First-principles data

Cu3PS3 (R3c); DFT-PBEsol; computed minimum direct band gap: 1.551 eV
rhombohedral AlIn3PAs3 (R3m, no. 160), (0001) in-plane biaxial strain of +0.75%; PET-OMat-S+D3(BJ) (machine-learned potential); average volume per atom: 26.6 Å3/atom
rhombohedral AlBiO3 (R3c, no. 161); DFT-PBE; mass per unit volume: 8.237 g/cc; average nearest-neighbour interatomic distance: 1.982 angstrom; unit-cell parameter a: 5.424 angstrom; lattice parameter c: 13.48 angstrom; average nearest-neighbor distance at the 6-coordinate Bi site: 2.426 angstrom; vs experiment: density 8.201 g/cm³ (perovskite, from unit-cell volume), a = 5.375, c = 13.391 Å (powder)
orthorhombic Ga2Tl2SeTe3 (Fmm2, no. 42); DFT-PBEsol; mass per unit volume: 7.381 g/cc; average nearest-neighbour interatomic distance: 2.749 angstrom; unit-cell parameter a: 6.660 angstrom; unit-cell parameter b: 11.61 angstrom; lattice parameter c: 11.76 angstrom; average nearest-neighbor distance at the 10-coordinate Tl site: 3.455 angstrom
rhombohedral ordered In0.5Al0.5N (R-3m, no. 166); HSE06@PBE; computed band gap: 2.72 eV; vs experiment: In0.5Al0.5N (alloy, wurtzite, P63mc): optical gap 2.56 eV (film, sputtered on sapphire, degenerate n-type 10^20-10^21 cm-3, Burstein-Moss shifted)
SnSSe, sheet; DFT-PBE (remark: doubtful); conduction band minimum below the vacuum level: 5.33 eV
rutile titanium dioxide; DFT-PBEsol; formation enthalpy: -3.14 eV/atom; vs experiment: formation enthalpy -225 kcal/mol (rutile, 298 K)
orthorhombic WCoP (Pnma, no. 62), external pressure of 6 GPa; PBE+SOC; electronic density of states near the Fermi level (within about 0.4 eV): 0.625 states/eV per atom
CdI2-type platinum dioxide, (0001) in-plane biaxial strain of +3.6%; PBE+D3(BJ); εs: 12.8
Bi2Te2Se, nanosheet, both in-plane lattice constants changed by -0.75%; HSE06@PBE; conduction band minimum below the vacuum level: 4.08 eV
tetragonal WGe2 (tungsten digermanide) (I4/mmm, no. 139); DFT-PBE (remark: without LO-TO splitting); highest optical phonon frequency at Γ: 257 cm^-1
rhombohedral Cu6Pt (R-3m, no. 166); MEAM (force field); average volume per atom: 12.5 Å3/atom
trigonal RuWN2 (P3m1, no. 156); DFT-PBE; electronic density of states near the Fermi level (within about 0.4 eV): 0.534 states/eV per atom
monoclinic PbGeSSe (Pm, no. 6), (001) in-plane biaxial strain of +2.4%; rev-vdW-DF2; average volume per atom: 26.1 Å3/atom
TaMoSe4 (P-6m2); DFT (LDA) (remark: doubtful: it includes the strain energy of another functional's geometry); formation enthalpy: -0.76 eV/atom
rhombohedral ordered Mg0.5Hg0.5Se (R3m, no. 160), external pressure of 4.5 GPa; PBEsol+U; computed band gap: 0.36 eV
rhombohedral ZnPbSSe (R3m, no. 160); DFT (LDA); harmonic mean of the directional hole effective masses: 1.200 m_e
trigonal NiAl2 (P-3m1, no. 164); DFT-r2SCAN; average volume per atom: 13.4 Å3/atom
monoclinic Nb2AlLaO8 (Cm, no. 8); DFT-PBE; electron effective mass: 1.49 m_e
orthorhombic Ti3Zr3Hf2Si8 (Pmm2, no. 25); PET-MAD-S 1.6 (machine-learned potential); lowest optical phonon frequency at Γ (imaginary shown as negative): -95.66 cm^-1
CsNiF4 (P4/n); PBE+U; highest spin magnetic moment among all atomic sites: 1.180 Bohr magnetons
CsBiF4 (R-3m); DFT (LDA); ΘD (elastic): 239.9 K
Li3AgCl3Br (I4mm), +2% uniaxial strain along [110]; DFT-PBE (remark: doubtful); maximum first-shell Cl–neighbour separation r_max: 2.770 angstrom
orthorhombic TiHfPb2O6 (Pmm2, no. 25), (001) in-plane biaxial strain of +0.5%; DFT-PBE; average volume per atom: 13.9 Å3/atom
NaCl-type scandium monosulfide, (001) in-plane biaxial strain of +1%; MACE-MPA-0 (machine-learned potential); lowest optical phonon frequency at Γ (imaginary shown as negative): 258.3 cm^-1
monoclinic AgSe (C2/c, no. 15); DFT (LDA); mass per unit volume: 7.726 g/cc; average nearest-neighbour interatomic distance: 2.527 angstrom; unit-cell parameter a: 6.432 angstrom; unit-cell parameter b: 4.106 angstrom; lattice parameter c: 6.412 angstrom; conventional-cell β: 108.5 deg
orthorhombic SnCsClI2 (Pmmm, no. 47); PET-MAD-S 1.6 (machine-learned potential); lowest optical phonon frequency at Γ (imaginary shown as negative): -82.50 cm^-1
MgCu4Sn (F-43m); DFT-PBE; unit-cell parameter a: 7.095 angstrom; mass per unit volume: 7.386 g/cc; average nearest-neighbour interatomic distance: 2.646 angstrom; minimum first-shell coordination distance d_min of Sn: 2.943 angstrom; maximum first-shell Sn–neighbour separation r_max: 3.072 angstrom; vs experiment: a = 7.044 Å (cubic, ordered Cu2Mg (C15) type, X-ray diffraction)
NiAs-type barium oxide, (0001) in-plane biaxial strain of -1%; DFT-PBE; unit-cell parameter a: 3.774 angstrom; lattice parameter c: 6.666 angstrom; mass per unit volume: 6.194 g/cc; average nearest-neighbour interatomic distance: 2.743 angstrom; minimum first-shell coordination distance d_min of Ba: 2.743 angstrom; maximum first-shell Ba–neighbour separation r_max: 2.743 angstrom; vs experiment: unstrained BaO (rock salt, Fm-3m): density 6.001 g/cm³ (296 K, X-ray density)
2H-MoTe2 (P63/mmc), -0.75% biaxial strain in the (0001) plane; optB88-vdW; average volume per atom: 26.3 Å3/atom; vs experiment: unstrained MoTe2 (P63/mmc): volume 24.96 Å³/atom (diffraction)
orthorhombic Cu2CoSnSe4 (copper cobalt tin selenide) (Fmm2, no. 42), external pressure of 4.5 GPa; DFT-PBEsol; computed band gap: 0.00 eV
rhombohedral Ba3WO6 (tribarium tungstate) (R-3, no. 148); PET-MAD-S 1.6+D3(BJ) (machine-learned potential); GH: 25.50 GPa; E_VRH: 70.16 GPa; C11: 136.2 GPa; C12: 70.43 GPa; C13: 75.90 GPa; C33: 129.8 GPa